Calculated properties

Within r2SCAN, Li3Sb [Fm-3m] (-1% uniaxial strain along [111]) is found to have a lattice constant a of 6.511 Å, a density of 3.432 g/cm³, a mean distance to the nearest neighbour of 2.799 Å, a shortest distance from Li to its first shell of neighbours of 2.798 Å, a longest distance from Li to its first shell of neighbours of 2.826 Å and a mean transverse strain of 0.018 %. In the lab, unstrained Li3Sb (β, BiF3 type, Fm-3m) shows a = 6.572 Å (low-temperature phase, below 923 K) and a density of 3.34 g/cm³ (X-ray density). GaAs (at 0.5 GPa) was studied in PBEsol, where its lattice constant a equals 5.648 Å, its density equals 5.332 g/cm³, its mean distance to the nearest neighbour equals 2.446 Å, its shortest distance from As to its first shell of neighbours equals 2.446 Å, its longest distance from As to its first shell of neighbours equals 2.446 Å and its change in volume equals -0.677 %. When GaAs (cubic zinc blende, F-43m) at ambient pressure is measured, a = 5.653 Å (XRD peak at bulk reference position). When GaAs (cubic, F-43m) at ambient pressure is measured, the density is 5.32 g/cm³ (298 K). Within PBEsol, AgLaSb2 [P4/nmm] (at 4 GPa) is found to have a lattice constant a of 4.324 Å, a lattice constant c of 10.37 Å, a density of 8.401 g/cm³, a mean distance to the nearest neighbour of 2.967 Å, a shortest distance from Ag to its first shell of neighbours of 2.816 Å and a longest distance from Ag to its first shell of neighbours of 3.058 Å. Experiment gives AgLaSb2 (tetragonal layered, P4/nmm) at ambient pressure a = 4.394, c = 10.868 Å (single crystal, 240 K, single-crystal X-ray diffraction). Within PBEsol, TiSiC2 [R3m] (+1% uniaxial strain along [1-100]) is found to have a lattice constant a of 3.190 Å, a lattice constant c of 15.95 Å, a density of 3.566 g/cm³, a mean distance to the nearest neighbour of 1.928 Å, a shortest distance from Si to its first shell of neighbours of 1.900 Å and a longest distance from Si to its first shell of neighbours of 1.930 Å.